formula & symmetry & case & functional & remark & result & measured \\
\hline
Ba1 Mn1 O3 & P63cm & -0.5% uniaxial strain along [0001] & MACE-MPA-0 (machine-learned potential) & - & elastic strain energy 0.245 meV per atom; σ_uniaxial (tensile > 0) -1.077 GPa & - \\
B3 ZnO & - & - & HSE06 & - & calculated minimum direct energy gap 2.292 eV & band gap 3.27 eV (zinc blende) \\
Fe6 Ni1 Pt1 & P4/mmm & - & EAM (force field) & doubtful: it relaxed to a cell whose proportions differ from the given one's by over 8%; without LO-TO splitting & top zone-centre optical mode 321 cm-1 & - \\
Au7 Fe1 & I4/mmm & +1% uniaxial strain along [110] & PBEsol & - & net magnetic moment μ 0.00 μ_B/atom & - \\
Ga1 In1 N1 Sb1 & P3m1 & at 1 GPa & rVV10 & - & relative change in volume ΔV/V_0 -2.166 % & - \\
monoclinic Ag2CO3 & - & -1.6% uniaxial strain along [010] & PBEsol & doubtful & directionally averaged hole effective mass (harmonic mean) 1.064 mₑ & - \\
Li2 Nb1 O6 Sb1 & R3 & - & PBE+U & - & calculated minimum direct energy gap 3.095 eV & - \\
Nb2CN & P4/mmm & - & r2SCAN & - & energy relative to the ordered P4/nmm structure -0.318 meV per atom & - \\
filled skutterudite LaFe4P12 & - & - & PBE & - & E_f -0.64 eV/atom & - \\
monoclinic SrBiO3 & - & +1.5% biaxial strain in the (001) plane & r2SCAN & - & d_max from Bi to its first coordination shell 2.363 Å; relative change in the (001) interplanar spacing -1.064 % & - \\
galena (PbS) & Fm-3m & - & optB86b-vdW & without LO-TO splitting & top zone-centre optical mode 73 cm-1 & highest zone-centre phonon 65 cm⁻¹ (at 300 K) \\
ordered AlSe0.75S0.25 & P3m1 & - & HSE06 & - & calculated energy gap 1.96 eV & - \\
BaHgS2 & R-3m & - & PBEsol & - & density 4.417 g cm⁻³; average distance from each atom to its closest neighbor 2.505 Å; a 4.854 Å; unit-cell edge length c 22.22 Å; d_avg (S site to first-shell neighbours) 2.295 Å & BaHgS2 (Pmc21): density 5.92 g/cm³ (measured density) \\
Pb1 S5 Sn4 & I4/mmm & - & PBEsol & - & frequency of the lowest Γ-point optical mode (negative values denote imaginary frequencies) 27.52 cm-1 & - \\
Au3 O2 Tl1 & P-3m1 & - & PBEsol & doubtful: the gap is so narrow that the bands may be inverted & electron effective mass m* 0.30 mₑ & - \\
SnGeSi2O8 & P3m1 & - & PBE & - & directionally averaged hole effective mass (harmonic mean) 2.164 mₑ & - \\